Simulation summary

## AgF2H [P63/mmc], +1.5% shear strain between [1-100] and [0001]
DFT-PBEsol results
remark: without LO-TO splitting
highest Γ-point phonon frequency: 2133 1/cm

## CdPbGeO4 [Pmc21]
DFT-r2SCAN results
remark: without LO-TO splitting
highest Γ-point phonon frequency: 541 1/cm

## cubic Rh2ZnAl [No. 225], -1% uniaxial strain along [001]
DFT-r2SCAN results
remark: without LO-TO splitting
highest Γ-point phonon frequency: 308 1/cm

## tetragonal CaCu2SiSe4 [No. 121]
DFT-HSE06 results
remark: without LO-TO splitting
highest Γ-point phonon frequency: 423 1/cm

## tetragonal MgLi2SiTe4 [No. 121]
DFT-r2SCAN results
remark: without LO-TO splitting
highest Γ-point phonon frequency: 382 1/cm

## Ga4AsBi3 [R3m]
DFT-PBEsol results
remark: without LO-TO splitting
highest Γ-point phonon frequency: 232 1/cm

## rhombohedral ordered Rb2Se0.5Te0.5 [No. 166], -3.6% biaxial strain in the (11-20) plane
r²SCAN+D4 results
remark: without LO-TO splitting
highest Γ-point phonon frequency: 118 1/cm

## AuAlS2 [Ibam]
PET-OMat-S+D3(BJ) (machine-learned potential) results
remark: without LO-TO splitting
highest Γ-point phonon frequency: 495 1/cm

## tetragonal TiCuGa2 [No. 123]
PET-OMAD-S (machine-learned potential) results
remark: without LO-TO splitting
highest Γ-point phonon frequency: 280 1/cm

## orthorhombic Ca2Mg2Au4AlGa [No. 21], -3% biaxial strain in the (010) plane
DFT-PBEsol results
remark: without LO-TO splitting
highest Γ-point phonon frequency: 349 1/cm

## hexagonal ZrNi6Si4 [No. 187]
MACE-MPA-0 (machine-learned potential) results
remark: without LO-TO splitting
highest Γ-point phonon frequency: 379 1/cm

## monoclinic Ga2AlB3N2Sb4 [No. 8], on the lattice of Ga2AlB3N2As4
DFT-PBEsol results
remark: without LO-TO splitting
highest Γ-point phonon frequency: 1102 1/cm

## ScCdNi4 [F-43m]
DFT-PBEsol results
remark: without LO-TO splitting
highest Γ-point phonon frequency: 354 1/cm

## monoclinic lanthanum yttriate [No. 11]
r²SCAN+D3(BJ) results
remark: without LO-TO splitting
highest Γ-point phonon frequency: 606 1/cm

## Rb2PdSSe [Imm2]
DFT-PBEsol results
remark: without LO-TO splitting
highest Γ-point phonon frequency: 311 1/cm

## monoclinic sulfuryl azide fluoride [No. 9], at 0.5 GPa
r²SCAN+D3(BJ) results
remark: without LO-TO splitting
highest Γ-point phonon frequency: 2280 1/cm

## orthorhombic GeClBr [No. 62]
rVV10 results
remark: without LO-TO splitting
highest Γ-point phonon frequency: 263 1/cm

## LiHgI3 [C2/m]
r²SCAN+D3(BJ) results
remark: without LO-TO splitting
highest Γ-point phonon frequency: 249 1/cm

## tetragonal Mn2AlGe [No. 107]
DFT-PBEsol results
remark: without LO-TO splitting
highest Γ-point phonon frequency: 433 1/cm

## trigonal HfZrSnSe6 [No. 149], -1% biaxial strain in the (0001) plane
PET-OMat-S+D3(BJ) (machine-learned potential) results
remark: without LO-TO splitting
highest Γ-point phonon frequency: 241 1/cm

## La4ZrPb3O4 [I4mm]
DFT-HSE06 results
remark: without LO-TO splitting
highest Γ-point phonon frequency: 519 1/cm

## orthorhombic Ti2VC3 [No. 71]
DFT-HSE06 results
remark: without LO-TO splitting
highest Γ-point phonon frequency: 720 1/cm

## rhombohedral elemental antimony [No. 166], -1.5% biaxial strain in the (10-10) plane
DFT-PBEsol results
remark: without LO-TO splitting
highest Γ-point phonon frequency: 137 1/cm
observed: unstrained Sb (R-3m): highest zone-centre phonon = 150.8 cm⁻¹ (single crystal, 290 K, femtosecond pump-probe reflectivity)

## HfTaNb [Imma]
PET-MAD-S 1.6 (machine-learned potential) results
remark: without LO-TO splitting
highest Γ-point phonon frequency: 205 1/cm